DFT results

compound  space group  case  experiment  theory  remark  result
PdCrOSe  Cm  sheared by +2.25% between the [010] and [100] axes  -  LDA  -  total magnetic moment per atom 0.00 Bohr magnetons per atom
potassium thallium telluride (KTlTe)  Pnma  -  -  PBEsol  -  conduction-band effective mass 0.48 m0
calcium lead hafnium oxide (CaPbHf₂O₆)  P4/mmm  -  -  SCAN  -  computed E_g 3.35 eV
Sn₂CoP₂O₁₀  P2₁/c  -  -  r2SCAN  -  total magnetic moment per atom 0.20 Bohr magnetons per atom
AlCu  P4/mmm  +1.5% biaxial strain in the (001) plane  -  r2SCAN  -  mean density of states in a window of roughly ±0.2 eV centred on E_F 0.287 states/eV per atom; average band velocity magnitude at E_F 9.182 10⁵ m/s; half-trace of the in-plane stress tensor (compression negative) 1.637 GPa
BaSrMn2O6  P-6m2  spins ferromagnetic  -  SCAN  -  largest atomic spin magnetic moment 2.714 μB
full-Heusler SnCo₂Ti  -  -  -  PBEsol  -  K_0 185 GPa
magnesium ruthenium manganese oxide (Mg₂RuMnO₆)  P2₁/c  -  -  PBE+U  -  E_f -2.20 eV/atom
ordered ScIn₀.₅Ga₀.₅O₃  R3  +1% (0001) biaxial strain  -  PBE  -  cell parameter a 5.386 Å; unit-cell parameter c 14.20 Å; ρ 5.175 g cm⁻³; mean NN distance 2.049 Å; d_min(Sc–first shell) 2.072 Å; longest Sc–X distance (X = first-shell neighbor) 2.213 Å
Pt-Pd-Ni compound Pt₃Pd₂Ni₂  R3m  -  -  r2SCAN  -  total magnetic moment per atom 0.39 Bohr magnetons per atom
Fe-Pt-Ni compound Fe₂Pt₃Ni₃  P4̄m2  -2% (001) biaxial strain  -  EAM (force field)  -  volume per atom 12.0 Å³/atom
Tb-Ni-Ga compound Tb₂NiGa₁₂  P4/nbm  -  -  PBE  -  cell parameter a 6.012 Å; unit-cell parameter c 15.42 Å
CeN (cerium(III) nitride)  Fm3̄m  -  -  PBEsol  without LO-TO splitting  highest Γ-point phonon frequency 315 cm-1
samarium chromium gallium carbide (SmCr₂GaC)  Cmcm  -  -  PBE  -  E_f -0.13 eV/atom
orthorhombic perovskite barium metatitanate  -  -2.4% (001) biaxial strain  unstrained BaTiO3 (tetragonal, P4mm): smallest direct gap = 3.05 eV (single crystal, 298 K, from k^2 extrapolation, optical absorption edge)  r2SCAN  -  computed smallest valence-to-conduction band gap at the same k-point 2.794 eV
SnGe7  Amm2  +2% uniaxial strain along [100], other dimensions held  -  PBEsol  -  mean NN distance 2.496 Å; d_min(Sn–first shell) 2.594 Å; longest Sn–X distance (X = first-shell neighbor) 2.609 Å
ordered Ta₀.₃₇₅Nb₀.₆₂₅N  P3m1  -0.8% (0001) biaxial strain  -  PBEsol  -  volume per atom 10.5 Å³/atom
chlorargyrite (silver monochloride)  -  -  volume = 21.33 Å³/atom (diffraction)  PBE  -  volume per atom 22.0 Å³/atom
silver copper bromide (AgCuBr₂)  R3m  uniaxial strain ε = +0.75% along [0001]  -  revPBE  -  conduction-band effective mass 0.21 m0
barium copper selenide (BaCu₂Se₂)  I4/mmm  -  BaCu2Se2 (Pnma): band gap = 1.8 eV (powder, 295 K, diffuse reflectance)  r2SCAN  -  computed smallest valence-to-conduction band gap at the same k-point 0.621 eV
potassium scandium titanium oxide (KScTi₂O₆)  Amm2  -  -  PW91  doubtful: it includes the strain energy of another functional's geometry  E_f -3.04 eV/atom
ordered Ge₀.₉Si₀.₁  I4̄m2  +2.4% (001) biaxial strain  -  HSE06  -  computed E_g 0.53 eV
lanthanum mercury nitride (La₃HgN)  Pm3̄m  at 1 GPa  -  PBE  -  cell parameter a 5.091 Å; ρ 7.943 g cm⁻³; mean NN distance 2.757 Å; avg. NN distance at the Hg site (12 neighbors) 3.600 Å
TaS2  -  sheet, +2% biaxial strain in its plane  -  PBEsol  -  mean density of states in a window of roughly ±0.2 eV centred on E_F 0.766 states/eV per atom; elastic strain energy 11.66 meV/atom; mean in-plane stress (σ_xx + σ_yy)/2 (negative in compression) 3.045 N/m